| formula | space group | case | theory | remark | result | measured |
|---|---|---|---|---|---|---|
| CdAl2HfO6 | P-3m1 | substitutional Ag on the Cd site, 1 out of 4 | PBEsol | - | total spin magnetic moment of the cell 1 μ_B; highest spin moment of any atom 0.444 μ_B | - |
| ordered Sn0.25Si0.25Ge0.5 | P-4m2 | - | PBEsol | - | crystal density 4.924 g cm⁻³; mean NN distance 2.481 Å; average distance from Si to its 4 nearest neighbors 2.439 Å; average distance from Sn to its 4 nearest neighbors 2.605 Å | - |
| ordered Hf0.5Zr0.5O2 | P-4m2 | substitutional F on the O site (next to 2 Zr), 1 out of 16 | PBEsol | doubtful: it includes the strain energy of another functional's geometry | ΔE_sub 1.81 eV | - |
| CdPd5Au3In3Sn3 | Cm | close dopant pair | MACE-MPA-0 (machine-learned potential) | - | pair interaction energy (negative = attractive) -0.274 eV | - |
| Cs2PbSnBr3Cl3 | Cmmm | - | PBEsol | doubtful: the cell and its end members may not have kept one structure | enthalpy of mixing ΔH_mix from the P4/mmm end members Cs2PbSnBr6 and Cs2PbSnCl6 2.202 meV per atom | - |
| Fe2CoNi | I-4m2 | - | MEAM (force field) | without LO-TO splitting | top zone-centre optical mode 289 1/cm | - |
| Sb2OS2 (antimony oxysulfide) | C2/m | - | rev-vdW-DF2 | - | mean atomic volume 21.8 Å3/atom | Sb2OS2 (P-1): volume = 22.01 Å³/atom (diffraction) |
| In2AlN3 | Cmc21 | (100) surface, 10.3 Å film | PBE | - | ionization potential (IP) 5.16 eV | - |
| rutile magnesium difluoride | P4_2/mnm | (001) surface plane, film 4.5 angstroms in thickness | PET-MAD-S 1.6 (machine-learned potential) | - | surface energy γ 1.27 J/m² | - |
| ordered Ga0.2Al0.8As | I-4 | - | PBE+D3 | - | hole effective mass (harmonic mean over directions) 0.209 m0 | - |
| ilmenite-type nickel titanium trioxide | - | (0001) surface plane, film 9.0 angstroms in thickness | rigid-ion Morse (force field) | - | surface energy γ 1.71 J/m² | - |
| Hf3CN2 | Immm | - | LDA | doubtful: it includes the strain energy of another functional's geometry | ΔHf -2.01 eV per atom | - |
| CuAl7 | Pmmm | (110) surface, 6.8 Å film | PBEsol | - | mean NN distance 2.714 Å; slab thickness d between the centres of the outermost atoms 4.648 Å; separation of the closest pair of atoms 2.597 Å | - |
| fluorite-type Al2Cu | - | (111) surface plane, film 6.6 angstroms in thickness | WC | doubtful: it includes the strain energy of another functional's geometry | surface energy γ 1.38 J/m² | - |
| ScGaZnO4 | R3m | (11-20) surface plane, film 4.9 angstroms in thickness | HSE03 | - | ionization potential (IP) 6.58 eV | - |
| In5GaP3Sb3 | Pm | - | PET-MAD-S 1.6 (machine-learned potential) | - | ΔHf -0.25 eV per atom | - |